Simulation summary

ordered In0.2Ga0.8N [I-4]; PBEsol0; calculated smallest valence-to-conduction band gap at the same k-point 3.058 eV; vs measured: In0.2Ga0.8N (alloy, P63mc): band gap 2.4 eV (film, 298 K, n-type, corrected for Fermi energy using interpolated electron mass, resonant Raman scattering)
ordered In0.5Ga0.5N [P3m1], +3% biaxial strain in the (0001) plane; PBEsol+D3; calculated smallest valence-to-conduction band gap at the same k-point 0.304 eV; vs measured: In0.5Ga0.5N (alloy, wurtzite, P63mc): band gap 1.75 eV (film, 295 K, optical absorption)
InAlAsSb [Pm], +1.5% uniaxial strain along [100]; B3PW91 (remark: doubtful: the run may have ended in a false, metastable or unconverged electronic or spin state); calculated smallest valence-to-conduction band gap at the same k-point 0.305 eV
Ba2O6SnTi [P4/mmm], on the lattice of Pb2TiSnO6; revPBE; calculated smallest valence-to-conduction band gap at the same k-point 2.218 eV
wurtzite BeO [P6_3mc], +1.2% biaxial strain in the (0001) plane; GW (G₀W₀@PBE); calculated smallest valence-to-conduction band gap at the same k-point 9.873 eV; vs measured: unstrained BeO (P63mc): band gap 10.4 eV
In2N3Y [P-3m1]; LDA; calculated smallest valence-to-conduction band gap at the same k-point 0.763 eV
CdMg3S2Se2 [Cmm2], +1.5% biaxial strain in the (001) plane, other dimensions held; HSE06@PBE; calculated smallest valence-to-conduction band gap at the same k-point 3.038 eV
AlB2As3 [P3m1]; r2SCAN; calculated smallest valence-to-conduction band gap at the same k-point 1.117 eV
OZn, -1.5% biaxial strain in the (0001) plane; GW (G₀W₀@PBE); calculated smallest valence-to-conduction band gap at the same k-point 2.021 eV; vs measured: unstrained OZn (P63mc): band gap 3.3 eV (298 K)
BaBr4Sn [P4/nmm]; rVV10; calculated smallest valence-to-conduction band gap at the same k-point 2.621 eV
ordered Ge0.375Si0.625 [P3m1], -1% biaxial strain in the (0001) plane; HSE06; calculated smallest valence-to-conduction band gap at the same k-point 1.204 eV
O2SnZn [P4mm]; HSE06@PBE; calculated smallest valence-to-conduction band gap at the same k-point 2.434 eV
cubic perovskite O3SrTi; WC; calculated smallest valence-to-conduction band gap at the same k-point 2.187 eV; vs measured: smallest direct gap 3.77 eV (cubic perovskite, single crystal, 300 K, spectroscopic ellipsometry)
cristobalite-type BO4P, +2.25% biaxial strain in the (001) plane; HSE06@PBE; calculated smallest valence-to-conduction band gap at the same k-point 9.561 eV
h-BN [P63/mmc]; GW (G₀W₀@PBE); calculated smallest valence-to-conduction band gap at the same k-point 4.897 eV; vs measured: BN (hexagonal (layered), P63/mmc): smallest direct gap 6.42 eV (film, 300 K, photocurrent excitation spectroscopy)
Mg3PAs [Pmm2], +2% biaxial strain in the (001) plane; HSE06@PBE; calculated smallest valence-to-conduction band gap at the same k-point 1.846 eV